First-principles data

| Crystal | Space group | System | Functional | Remark | Result | lab value |
|---|---|---|---|---|---|---|
| NbSn2Te3SSe2 | #8 | - | HSE06+D3(BJ) | - | calculated band gap 0.00 eV | - |
| BaSrCo4P8 | P4/mmm | +2% biaxial strain in the (001) plane | PBEsol+DMFT | - | largest persistent d-electron local moment in the paramagnet 0.197 Bohr magnetons; maximum instantaneous local moment of a d shell 1.367 Bohr magnetons; mass enhancement m*/m 1.292 | - |
| MgLu2B6 | #194 | - | DFT-HSE06 | doubtful: it includes the strain energy of another functional's geometry | formation enthalpy -0.49 eV per atom | - |
| C7H7BrO4 | #2 | - | rVV10 | - | bulk elastic modulus 15 GPa | - |
| Cr4Zn2CP | #164 | - | DFT-PBEsol | - | cell volume per atom 11.5 Å3/atom | - |
| Cr2Ir | #12 | - | PET-OMat-S (machine-learned potential) | - | cell volume per atom 12.6 Å3/atom | - |
| C4Br4S3 | #2 | - | HSE06+D3 | - | cell length a 8.137 Å; b 8.333 Å; unit-cell edge length c 9.155 Å; ρ_calc 2.787 g/cm3; average nearest-neighbour interatomic distance 1.706 Å; smallest first-neighbour distance of bromine 1.848 Å | - |
| Cr2GaN | #166 | - | DFT-HSE06 | - | magnetic moment per atom 1.45 μ_B/atom | - |
| TiCoNi2Ge2 | P4mm | - | WC | doubtful: it includes the strain energy of another functional's geometry | formation enthalpy -0.34 eV per atom | - |
| Hf2ZnAl | Pmmm | - | DFT-PBEsol | - | cell volume per atom 17.8 Å3/atom | - |
| Ag4Cu3Al | #139 | - | DFT-r2SCAN | - | density of electronic states g(E) within roughly 0.2 eV on either side of the Fermi level 0.284 states/eV per atom | - |
| Ag7Al | #47 | - | DFT-r2SCAN | - | elastic-constant Debye temperature TD 227.9 K | - |
| inverse perovskite LiBaH3 | - | - | DFT-PBEsol | - | cell volume per atom 12.3 Å3/atom | - |
| Ru2RhNi2Ga5 | #166 | -0.5% uniaxial deformation along [0001] | DFT-r2SCAN | - | optical reflectance for 589 nm light 48.77 %; refractive index at 589 nm 2.652; Im(ñ) at 589 nm 2.714; refractive index at 193 nm 2.446; Im(ñ) at 193 nm 2.221 | - |
| Ba3GeO5 | #215 | - | OFR2 | - | me* 0.41 m0 | - |
| PbZrO3 | P21/m | - | DFT-PBEsol | - | polycrystalline shear modulus in the Voigt-Reuss-Hill approximation 46.80 GPa; aggregate Young's modulus Y (VRH) 121.9 GPa; ν_VRH 0.302; longitudinal wave speed cL in a polycrystal 4.433 km/s; speed of sound (shear waves, polycrystal) 2.361 km/s | - |
| Rb2GeClBr5 | #107 | - | DFT-HSE06 | - | cell length a 7.522 Å; unit-cell edge length c 10.57 Å; ρ_calc 3.767 g/cm3; average nearest-neighbour interatomic distance 2.723 Å; smallest first-neighbour distance of germanium 2.298 Å; maximum first-shell bond length around germanium 2.489 Å | - |
| V4CrSi3 | I4/mcm | - | DFT-r2SCAN | - | ρ_calc 5.619 g/cm3; average nearest-neighbour interatomic distance 2.421 Å; cell length a 9.285 Å; unit-cell edge length c 4.663 Å; average V-site bond length (15 nearest neighbors) 2.764 Å | - |
| HfPt2SSe5 | #8 | - | HSE06+D3 | - | calculated band gap 1.17 eV | - |
| Ba6Ni5S15 | R32 | - | DFT (LDA) | doubtful: it includes the strain energy of another functional's geometry | formation enthalpy -1.15 eV per atom | - |
| Ru2Ir9Co | #123 | - | optPBE-vdW | doubtful | highest spin moment of any atom 0.510 Bohr magnetons | - |
| Sc4InGaN2 | P-6m2 | - | MACE-MPA-0 (machine-learned potential) | - | polycrystalline shear modulus in the Voigt-Reuss-Hill approximation 61.33 GPa; aggregate Young's modulus Y (VRH) 151.4 GPa; stiffness matrix element C11 182.8 GPa; stiffness matrix element C12 53.78 GPa; stiffness matrix element C13 46.65 GPa; stiffness matrix element C33 194.8 GPa | - |
| Ir2Co8Ni | C2/m | - | DFT-r2SCAN | - | magnetic moment per atom 1.57 μ_B/atom | - |
| Y2NiAl4Ge2 | #139 | -1.2% (110) biaxial strain | DFT-r2SCAN | - | cell length a 4.116 Å; unit-cell edge length c 19.07 Å; ρ_calc 5.033 g/cm3; average nearest-neighbour interatomic distance 2.601 Å; smallest first-neighbour distance of aluminum 2.426 Å; maximum first-shell bond length around aluminum 3.062 Å | unstrained Y2NiAl4Ge2 (I4/mmm): a = 4.137 Å (polycrystal, powder XRD) |
| Sc2TiAs3 | #164 | - | DFT (LDA) | doubtful: it includes the strain energy of another functional's geometry | formation enthalpy -1.30 eV per atom | - |
| CsNa2As | Pmmn | - | DFT-r2SCAN | - | hole effective mass (harmonic mean over directions) 1.123 m0 | - |
| Ca4TeSF4 | Cmmm | - | AM05 | - | lowest photon energy hν with α ≥ 10 μm⁻¹ 3.093 eV; optical reflectance for 589 nm light 16.92 %; refractive index at 589 nm 2.397; Im(ñ) at 589 nm 0.000; refractive index at 193 nm 1.500; Im(ñ) at 193 nm 1.560 | - |
| HfZr2PtSe8 | #10 | - | HSE06+D3(BJ) | - | calculated band gap 1.03 eV | - |
| Cu3Ta13 | Amm2 | - | r²SCAN+SOC | - | calculated band gap 0.00 eV | - |
| YPtSiGe | #38 | - | MACE-MPA-0 (machine-learned potential) | - | relative energy E_rel (reference: C2/m ordering) 24.66 meV per atom | - |
| CaO6Br2 | C2/c | - | DFT-PBEsol | - | speed of sound (shear waves, polycrystal) 2.024 km/s; elastic-constant Debye temperature TD 273.6 K | - |
| Pt5Al7 | #38 | cell parameters taken from Ag5Al7 | HSE12 | - | density of electronic states g(E) within roughly 0.4 eV on either side of the Fermi level 0.302 states/eV per atom | - |